DFT results

Sr2Bi2O7 [Imma, no. 74], Ti substituting for Bi (Ti_Bi) (site 1 of 2), 1 of 8 replaced; r2SCAN; total spin moment per cell 1 μ_B; highest spin magnetic moment among all atomic sites 0.738 μ_B
HfZrO [P3m1, no. 156], neutral Zr-on-Hf antisite defect (Zr_Hf), 27-atom supercell; r2SCAN; mean radial shift ⟨Δr⟩ of the defect's first neighbours (negative if inward) 0.048 Å; largest displacement of a host atom 0.050 Å
Ca2Pt7GaSi3 [I-4m2], La substituting for Ca, 1 in 4; r2SCAN+SOC; DOS near EF (about ±0.4 eV) 0.320 states/eV per atom
Nb3V2N5 [Cm]; r2SCAN; DOS near EF (about ±0.4 eV) 0.178 states/eV per atom
YBiO2I2 [P4mm, no. 99], 2D form, 2-layer-thick film; HSEsol (remark: doubtful); electron affinity (EA) 4.60 eV
Pt2In3 [P-3m1, no. 164], Bi substituting for In (Bi_In) (6-fold site), 1 of 18 replaced; r2SCAN; substitutional energy 1.57 eV
(101) BaMgAu surface [P4/nmm, no. 129], 15.9-Å-thick slab; r2SCAN+SOC; theoretical band gap Eg 0.00 eV
(100) CaCo2P2 surface [P4/nmm, no. 129], 15.4-Å-thick slab; LDA (remark: doubtful: it includes the strain energy of another functional's geometry); surface energy 1.59 J/m²
Ba4AsP [P4/mmm], (101) surface, 8.8 Å film; r2SCAN+D3(BJ); surface energy 0.45 J/m²
LaScO3 [R3c, no. 161]; r2SCAN (remark: doubtful: the cell and its end members may not have kept one structure); mixing enthalpy with respect to R-3c La2O3 and R-3c Sc2O3 -81.06 meV per atom
CdZn3S4 [Cm, no. 8]; HSE06; theoretical largest eigenvalue gap in the neighborhood of the Fermi level 2.873 eV; theoretical ε(lowest unoccupied) − ε(highest occupied) 2.873 eV; vs experiment: Cd0.25Zn0.75S (alloy, P63mc): band gap 3.2 eV (film, optical absorption)
BiSbTe3 [P2_1/m, no. 11], 2D form, 2-layer-thick film; LDA (remark: doubtful: the k-points may have missed a band edge, or a crossing of bands); E_vac − E_VBM 5.22 eV